Simulation summary

We ran DD-RSH-CAM on bixbyite indium oxide (space group Ia-3) and found that its calculated E$_g$^dir is 3.728 eV. In the lab, it shows a band gap of 2.8 eV (cubic).

We ran MS2 on ordered Cs$_{0.5}$Na$_{0.5}$HI$_2$ (space group I422) (remark: doubtful: it includes the strain energy of another functional's geometry) and found that its ΔE$_f$ is -0.76 eV atom⁻¹.

We ran PET-OMat-S (machine-learned potential) on La$_5$YAu$_4$Ga$_2$ (space group I4mm) and found that its elastic stiffness c44 is 21.31 GPa, its Poisson's ratio (Hill) is 0.329, its polycrystalline longitudinal sound velocity is 3.223 km/s, its polycrystalline shear wave velocity is 1.627 km/s and its θ$_D$^el is 182.4 K.

When 3R-copper indium oxide (shear strain of +1.2% between the [11-20] and [1-100] directions) is calculated with PET-MAD-S 1.6 (machine-learned potential), the strain-induced change in total energy is 0.280 meV per atom and the shearing stress is 0.574 GPa.

When CsClF6 (space group R-3m) is calculated with GGA-PBEsol (remark: doubtful: two programs disagree under PBEsol), the average volume per atom is 18.3 A^3/atom.

We ran rev-vdW-DF2 on NaCl-type barium oxide (+2.4% strain along [001], no Poisson relaxation) and found that its strain-induced change in total energy is 4.925 meV per atom and its axial stress under uniaxial loading (tensile positive) is 2.821 GPa.

We ran GGA-PBEsol on PbGeSi$_8$ (space group R3m) and found that its average volume per atom is 21.8 A^3/atom.

We ran r2SCAN+D3(BJ)-ATM on LuOBr (lutetium oxybromide) (space group P4/nmm) and found that its average volume per atom is 19.7 A^3/atom. Experimentally, it has a volume of 19.73 Å³/atom (293 K, diffraction).

We ran GGA-PBEsol on Zr$_2$VC$_3$ (space group P4/mmm) and found that its ΔE$_f$ is -0.63 eV atom⁻¹.

When Ag4Au2TaNbS8 (space group P-4m2) (-2% biaxial strain in the (001) plane) is calculated with GGA-PBEsol, the average volume per atom is 25.0 A^3/atom.

When Ce$_3$CoSn (space group Pm-3m) is calculated with r²SCAN, the calculated band-gap energy is 0.00 eV.

When ordered Sn$_{0.25}$Si$_{0.75}$ (space group P-4m2) (external pressure of 1 GPa) is calculated with HSE, the calculated band-gap energy is 0.74 eV.